DFT results

At the DFT (r2SCAN) level, Nb₂Os in P3̄m1 shows a volume of 16.5 Å3/atom.
At the DFT (r2SCAN) level, Rb₂SeCl₄I₂ in I4/m shows a volume of 33.8 Å3/atom.
According to SCAN+rVV10, K2H2Se in C2/c has a volume of 22.2 Å3/atom.
At the DFT (LDA) level, PtNiCuAl3 in P3m1 shows a volume of 12.7 Å3/atom.
According to TM, TaWB in Cmcm has a volume of 12.8 Å3/atom.
According to DFT-PBEsol, Ca₂SeTe in R3̄m has a volume of 28.1 Å3/atom.
According to PET-OMAD-S (machine-learned potential), TaPtGa in F4̄3m (uniaxial strain ε = -1% along [110]) has a volume of 17.9 Å3/atom.
According to hybrid DFT (HSE06), Ag₂AsS₃ in Imm2 (biaxial ε∥ = -1.5%, (100) plane) (remark: doubtful: it relaxed to a cell whose proportions differ from the given one's by over 8%) has a volume of 22.6 Å3/atom.
According to PET-OMat-S (machine-learned potential), In3GaN4 in R-3m has a volume of 12.2 Å3/atom.
According to hybrid DFT (HSE06), InGa₄P₄Sb in R3m has a volume of 23.0 Å3/atom.
At the HISS level, AgInSn in Ima2 shows a volume of 22.9 Å3/atom.
At the MS-PBEl level, BaCaN4 in C2 (-3% biaxial strain in the (001) plane) shows a volume of 15.6 Å3/atom.
According to DFT (LDA), Hg₄SSe₂Te in Pmm2 has a volume of 28.7 Å3/atom.
According to DFT (r2SCAN), In3Al2As3P2 in Cm has a volume of 25.0 Å3/atom.
According to DFT-PBEsol, HgS in P4₂/mnm has a volume of 26.7 Å3/atom. Experiment gives HgS (F-43m) a volume of 25.05 Å³/atom (diffraction).
According to GFN1-xTB (tight binding), Al₃GaP₂As₂ in Amm2 (uniaxial strain ε = -1.6% along [100]) has a volume of 21.6 Å3/atom.
At the SevenNet-0 (machine-learned potential) level, TlInCl₃ in R3 (biaxial ε∥ = +0.75%, (0001) plane) shows a volume of 33.5 Å3/atom.
According to DFT (r2SCAN), KLiZnSe₂ in I4̄m2 has a volume of 23.2 Å3/atom.
According to PET-OMAD-S (machine-learned potential), ScGaN₂ in P1 has a volume of 12.8 Å3/atom.
At the rev-vdW-DF2 level, PtIn₄ in Pm3̄m shows a volume of 28.2 Å3/atom.
According to AM05, CdO in Fm-3m (-2.4% uniaxial strain along [001]) has a volume of 12.9 Å3/atom. When unstrained CdO (Fm-3m) is measured, the volume is 12.94 Å³/atom (diffraction).
According to MACE-MPA-0 (machine-learned potential), Nb11Os in Immm (at 3 GPa) has a volume of 17.5 Å3/atom.
According to revTPSS, ceria (CeO₂) (uniaxial strain ε = -1.5% along [001]) has a volume of 13.3 Å3/atom. In experiments on unstrained CeO2 (Fm-3m), the volume is 13.18 Å³/atom (298 K, diffraction).
At the rVV10 level, Ta₄Se₃S₅ in P3m1 shows a volume of 21.1 Å3/atom.